Calculated properties

TPSSh predicts that a neutral O interstitial in In2GaBAs4 (space group Pmm2) (32-atom cell) has a computed largest eigenvalue gap in the neighborhood of the Fermi level of 0.836 eV and a computed energy separation between the highest filled and lowest empty states of 0.836 eV.

r²SCAN+D3(BJ)-ATM gives a neutral P interstitial in K2P3 (space group Fmmm) (30-atom cell) a computed largest eigenvalue gap in the neighborhood of the Fermi level of 0.277 eV and a computed energy separation between the highest filled and lowest empty states of 0.277 eV.

DFT (LDA) gives a neutral V_{Ga} center (5-fold site) in Ga₃RhSr (space group I4mm, no. 107) (25-atom supercell, elemental reference states) (remark: doubtful: it includes the strain energy of another functional's geometry) a defect formation enthalpy ΔHf of 1.7 eV.

BEEF-vdW gives a Cl_{F} center in TiMnF₆ (space group Fm3̄m, no. 225) (1 in every 24 substituted) a net magnetic moment of the simulation cell (spin only) of 20 μB and a maximum local spin moment of 4.590 μB.

DFT-r2SCAN gives Ti₂GeN(112̄0) surface (space group R3̄m, no. 166) (6.0 Å thick) a DOS within ~0.2 eV of EF of 0.608 states/eV per atom.

DD-r²SCANH predicts that tetragonal VLaO₄ (space group I4₁/amd, no. 141) has a computed largest eigenvalue gap in the neighborhood of the Fermi level of 5.675 eV and a computed energy separation between the highest filled and lowest empty states of 5.675 eV. Experiment gives VLaO4 (monoclinic monazite, P21/c) a band gap of 3.5 eV (powder).

DFT-r2SCAN gives Ge substituting for Au in L10 AuCu (space group P4/mmm) (12.5% Ge) a cell length a of 2.887 Å, a lattice parameter c of 3.468 Å, an average nearest-neighbor distance at the 12-coordinate dopant site of 2.717 Å and a change in average atomic volume of -0.496 %.

SevenNet-0 (machine-learned potential) gives a neutral H interstitial in Ca4BiTe2I (space group I4/mmm) (32-atom cell, from the pure elements) a defect formation enthalpy ΔHf of 0.2 eV.

vdW-DF3-opt1 gives the (010) surface of Pt2B (space group Pnnm) (13.9 Å film) a work function of 5.3 eV.

DFT-HSE06 gives a neutral V_{In} center (site 1 of 2) in SnIn₄Mg₇ (space group P3̄m1, no. 164) (48-atom supercell, elemental reference states) (remark: doubtful: it includes the strain energy of another functional's geometry) a defect formation enthalpy ΔHf of 1.1 eV.

TM predicts that ZrZn3 (space group Pm-3m) has a DOS within ~0.4 eV of EF of 0.642 states/eV per atom.

r²SCAN+SOC predicts that the (10-10) surface of LaPdIn (space group P-62m) (19.7 Å film) has a DOS within ~0.2 eV of EF of 0.754 states/eV per atom.